First-principles data

Task: estimate the vdW-DF3-opt1 result for scheelite-type BaMoO4.
Answer: calculated direct gap E_g,dir 4.015 eV
When it is measured, the optical gap is 4.5 eV (scheelite, powder, ball-milled 5 h at 500 rpm, crystallite size 24 nm, UV-Vis absorption).

Task: estimate the WC result for PbHg2ZnTe4 (space group R3m, no. 160).
Answer: calculated direct gap E_g,dir 0.622 eV

Task: estimate the mTASK result for AcScTeO6 (space group P312, no. 149).
Answer: calculated direct gap E_g,dir 4.883 eV

Task: estimate the hybrid DFT (HSE06) result for Ga2Al3N5 (space group I4/mmm, no. 139) (sheared by +3.6% between the [110] and [001] axes).
Answer: calculated direct gap E_g,dir 4.086 eV
When Ga2Al3N5 (alloy, P63mc) is measured, the band gap is 5.0 eV (film, 10 K, band-edge photoluminescence peak).

Q: What does hybrid DFT (HSE06) give for InAl5As6 (space group P3m1, no. 156)?
A: The calculated direct gap E_g,dir is 1.876 eV.

Task: estimate the B1WC result for In2AlN3 (space group P3m1, no. 156) (at 15 GPa).
Answer: calculated direct gap E_g,dir 1.645 eV

Task: estimate the r2SCAN-L result for Pb3Zn3Se5Te (space group P3m1).
Answer: calculated direct gap E_g,dir 1.209 eV

Task: estimate the DFT (r2SCAN) result for K2Tl3InBr6 (space group C2, no. 5).
Answer: calculated direct gap E_g,dir 2.881 eV

Q: What does WC give for Cs2Li4AsSb (space group Pmm2, no. 25)?
A: The calculated direct gap E_g,dir is 0.728 eV.

Q: What does hybrid DFT (HSE06) give for Na2PbGeSe4 (space group Cm, no. 8) (biaxially strained by +1.5% in the (010) plane)?
A: The calculated direct gap E_g,dir is 2.291 eV.

Q: What does DFT-PBEsol give for Na2AuBi (space group Cmcm)?
A: The calculated direct gap E_g,dir is 0.285 eV.

Task: estimate the HSEsol result for MgTeO4 (space group I-4).
Answer: calculated direct gap E_g,dir 5.093 eV

Task: estimate the M06 result for TiGeO4 (space group I-4m2, no. 119) (biaxially strained by -1% in the (001) plane).
Answer: calculated direct gap E_g,dir 4.815 eV

Task: estimate the DFT-PBEsol result for Hf2SnPtS8 (space group C2/m, no. 12).
Answer: calculated direct gap E_g,dir 0.706 eV

Q: What does hybrid DFT (HSE06) give for Sc2GaAlN4 (space group P4/mmm, no. 123) (at 7.5 GPa)?
A: The calculated direct gap E_g,dir is 1.886 eV.

Task: estimate the GAM result for Zn2SeTe (space group P3m1).
Answer: calculated direct gap E_g,dir 0.474 eV
Experimentally, ZnSe0.5Te0.5 (alloy, F-43m) has a band gap of 2.12 eV.

Task: estimate the HSE03 result for BeCu2SiS4 (space group I-42m, no. 121) (biaxially strained by +2% in the (100) plane).
Answer: calculated direct gap E_g,dir 2.554 eV

Task: estimate the GW (G0W0 from r2SCAN) result for ScGe2InSeS4 (space group Cm, no. 8).
Answer: calculated direct gap E_g,dir 1.580 eV

Q: What does HISS give for Ba3Sc2Cu2O5Te2 (space group I4/mmm)?
A: The calculated direct gap E_g,dir is 2.638 eV, the reciprocal of the direction-averaged inverse hole effective mass is 0.562 mₑ, the modulus of rigidity (Hill average) is 41.34 GPa, the Hill-averaged Young's modulus is 106.2 GPa, the stiffness matrix element C11 is 162.5 GPa and the stiffness matrix element C12 is 74.65 GPa.

Q: What does hybrid DFT (HSE06) give for KNaLi2Se2 (space group P4mm, no. 99)?
A: The calculated direct gap E_g,dir is 3.142 eV.

Q: What does HSEsol give for CsZnAs (space group P4/nmm, no. 129)?
A: The calculated direct gap E_g,dir is 0.421 eV.

Task: estimate the DFT-PBEsol result for KLiCdS2 (space group I-4m2) (on the lattice of KLiZnS2).
Answer: calculated direct gap E_g,dir 2.199 eV

Task: estimate the DFT (r2SCAN) result for 10H-ZnS (space group P63mc) (-1.6% biaxial strain in the (0001) plane).
Answer: calculated direct gap E_g,dir 2.744 eV
When unstrained ZnS (zincblende, F-43m) is measured, the band gap is 3.54 eV (300 K, direct).

Task: estimate the HSE12s result for PbBrI (space group R-3m, no. 166) (biaxially strained by +2% in the (0001) plane).
Answer: calculated direct gap E_g,dir 2.992 eV

Task: estimate the hybrid DFT (HSE06) result for PNO (space group Cc) (+3% biaxial strain in the (001) plane, other dimensions held).
Answer: calculated direct gap E_g,dir 6.852 eV, strain energy per atom 6.692 meV atom⁻¹ and ⟨σ_∥⟩ (tension positive) 3.057 GPa

Q: What does mBEEF give for CsRbThPbS4 (space group P2/m, no. 10)?
A: The calculated direct gap E_g,dir is 2.783 eV.

Q: What does mBJ give for InAlP2 (space group P-4m2, no. 115) (biaxially strained by +1.5% in the (110) plane)?
A: The calculated direct gap E_g,dir is 2.393 eV.
Experimentally, In0.5Al0.5P (zincblende random alloy, F-43m) has a smallest direct gap of 2.6 eV (film, low-temperature optical absorption).

Task: estimate the hybrid DFT (HSE06) result for LiIn2PS2 (space group I-4m2, no. 119).
Answer: calculated direct gap E_g,dir 2.174 eV

Task: estimate the DFT (LDA) result for Sc2TeSeH2 (space group P-6m2, no. 187).
Answer: calculated direct gap E_g,dir 0.513 eV

Task: estimate the HISS result for In5P3Sb2 (space group R3m, no. 160).
Answer: calculated direct gap E_g,dir 0.152 eV

Task: estimate the DFT (r2SCAN) result for CsNaAg2Se2 (space group P-3m1, no. 164).
Answer: calculated direct gap E_g,dir 0.604 eV

Q: What does r2SCAN+D3(BJ) give for LuTaO4 (space group I4_1/a, no. 88)?
A: The calculated direct gap E_g,dir is 4.975 eV.